Crystal & Space group & Case & Theory & Remark & ε(0) & experiment \\
\hline
Sr3PBr3 & Pm-3m & - & SG4 & - & 11.2 & - \\
AsMg2PRb2 & P4mm & - & GGA-PBEsol & - & 11.5 & - \\
Al2CaSe2Te2 & Pnc2 & - & r²SCAN & - & 14.7 & - \\
AlCdGaNa2S8Zn3 & P1 & - & GGA-PBEsol & - & 8.3 & - \\
BaNbO6Ta & Cm & under uniaxial strain of +1.5% in the [001] direction, other dimensions fixed & r²SCAN & - & 15.1 & - \\
GaPS2Se2 & C2 & fixed InPS2Se2 cell & r²SCAN & - & 8.2 & - \\
Ba3O9Sn2Ti & P-3m1 & - & r²SCAN & - & 28.9 & - \\
Ba2H2Se & P-3m1 & at a pressure of 8 GPa & GGA-PBEsol & - & 9.5 & - \\
Pt2S2SiSn & P21 & - & r²SCAN & - & 20.9 & - \\
Cs2NaAlCl6 & Fm-3m & - & r²SCAN+D3(BJ) & - & 6.3 & - \\
Al3As6Ga2In & P3m1 & - & r²SCAN & doubtful & 11.7 & - \\
AlInN2 & P-4m2 & under uniaxial strain of +3% in the [100] direction, other dimensions fixed & r²SCAN & - & 10.6 & - \\
GaAlSe3 & Cc & - & GGA-PBEsol & - & 10.9 & - \\
fergusonite lutetium tantalate & C2/c & (001) in-plane biaxial strain of -0.8% & GGA-PBEsol & - & 19.5 & unstrained LuTaO4 (M'-type fergusonite, P2/a, P2/c): static permittivity 16.2 (ceramic, 300 K, infrared reflectivity fit) \\
GeMoN4Na2 & I-4 & - & GGA-PBEsol & - & 13.2 & - \\
Sc2SiGeO7 & Cm & -2.25% biaxial strain in the (001) plane, other dimensions held & GGA-PBEsol & - & 11.2 & - \\